{"compound": "K2PtC2", "space_group": "P-3m1", "method": "PBEsol", "lattice constant a [Å]": 5.081, "lattice constant c [Å]": 5.182, "density [g/cm³]": 4.261, "mean distance to the nearest neighbour [Å]": 2.093, "shortest distance from Pt to its first shell of neighbours [Å]": 1.953, "longest distance from Pt to its first shell of neighbours [Å]": 1.953, "measured": "a = 5.094, c = 5.227 Å (4 K, neutron powder diffraction)"}
{"compound": "MnZn₄Se₅", "space_group": "R3m, #160", "method": "PBEsol", "density [g/cm³]": 5.170, "mean distance to the nearest neighbour [Å]": 2.448, "lattice constant a [Å]": 4.010, "lattice constant c [Å]": 49.22, "mean distance from the Mn site to its 4 nearest neighbours [Å]": 2.492, "measured": "Zn0.8Mn0.2Se (alloy, wurtzite, P63mc): density 5.0685 g/cm³ (X-ray density, X-ray diffraction)"}
{"compound": "Mo₂Cu", "space_group": "Fm3̄m, #225", "method": "MACE-MPA-0 (machine-learned potential)", "volume [Å³/atom]": 16.2}
{"compound": "GeSi₃", "space_group": "R3m, #160", "method": "CHGNet 0.3.0 (machine-learned potential)", "lowest optical phonon at the zone centre (negative if imaginary) [cm⁻¹]": 88.43}
{"compound": "titanium orthosilicate (TiSiO₄)", "space_group": "C2, #5", "system": "(010) plane strained biaxially by +2%, remaining dimensions unchanged", "method": "PBEsol", "remark": "doubtful", "hole mass (harmonic mean over directions) [m_e]": 1.965}
{"compound": "hcp rhodium", "space_group": "P6₃/mmc, #194", "method": "PBEsol", "lattice constant a [Å]": 2.688, "lattice constant c [Å]": 4.329, "mean distance from the Rh site to its 12 nearest neighbours [Å]": 2.676}
{"compound": "CoNiCu₂", "space_group": "P4mm, #99", "method": "PBEsol", "formation energy [eV/atom]": 0.05}
{"compound": "HZO (HfZrO₄)", "space_group": "P2₁/c, #14", "method": "BLYP", "energy relative to the P-4m2 structure [meV/atom]": -31.72}